| Formula | Symmetry | System | Functional | Remark | top zone-centre optical mode [cm⁻¹] | experiment |
|---|---|---|---|---|---|---|
| Ba$_2$SnTiO$_6$ | Fm$\bar{3}$m, no. 225 | (001)-plane biaxial strain: -1% | PET-OMat-S+D3(BJ) (machine-learned potential) | without LO-TO splitting | 750 | - |
| CuPt-ordered InGaAs$_2$ | R3m, no. 160 | (0001)-plane biaxial strain: +0.8% | PET-OMat-S (machine-learned potential) | without LO-TO splitting | 230 | - |
| rock-salt SrTe | Fm-3m | +2.4% uniaxial strain along [001] | PBE | without LO-TO splitting | 114 | - |
| AuAlO2 | R-3m | - | MACE-MPA-0 (machine-learned potential) | without LO-TO splitting | 583 | - |
| Mg$_2$TiSiO$_6$ | Cm, no. 8 | - | MACE-MPA-0+D3(BJ) (machine-learned potential) | without LO-TO splitting | 893 | - |
| InBNAs | R3m, no. 160 | - | PET-OMat-S (machine-learned potential) | without LO-TO splitting | 921 | - |
| rock-salt lithium bromide | Fm$\bar{3}$m, no. 225 | +3.6% shear, axes [001] and [110] | PET-OMat-S (machine-learned potential) | without LO-TO splitting | 144 | LiBr (Fm-3m): highest zone-centre phonon = 171 cm⁻¹ (film, 295 K, far-infrared transmission minimum) |
| MgPd$_2$Sn$_2$ | P4/nmm, no. 129 | - | SevenNet-0 (machine-learned potential) | without LO-TO splitting | 215 | - |
| Al$_6$PN$_5$ | P31m, no. 157 | - | PET-OMAD-S (machine-learned potential) | without LO-TO splitting | 719 | - |
| hcp Zn | P63/mmc | +2.25% biaxial strain in the (11-20) plane | vdW-DF | without LO-TO splitting | 155 | unstrained Zn (hcp, P63/mmc): highest zone-centre phonon = 4.57 THz (80 K, Γ3+ mode) |
| BaLaAlO$_4$ | I4mm, no. 107 | - | r²SCAN | without LO-TO splitting | 591 | - |
| tetragonal BTO | - | with the lattice vectors of PbTiO$_3$ | PBEsol | without LO-TO splitting | 564 | unstrained BaTiO3 (P4mm): highest zone-centre phonon = 519 cm⁻¹ (polycrystal, Raman) |
| RuCo$_3$NiSi$_{10}$ | Imm2, no. 44 | - | SevenNet-l3i5 (machine-learned potential) | doubtful: it relaxed to a cell whose proportions differ from the given one's by over 8%; without LO-TO splitting | 390 | - |
| SnSiO$_4$ | Cmmm, no. 65 | (010) in-plane biaxial strain of +1%, no out-of-plane cell relaxation | SevenNet-l3i5 (machine-learned potential) | without LO-TO splitting | 781 | - |
| NaI | Fm-3m | +2.4% biaxial strain in the (001) plane | PBE | without LO-TO splitting | 118 | NaI (Fm-3m): highest zone-centre phonon = 115 cm⁻¹ (film, far-infrared transmission) |
| moncheite (platinum ditelluride) | - | uniaxial [0001] strain of +3%, laterally clamped | rev-vdW-DF2 | without LO-TO splitting | 162 | - |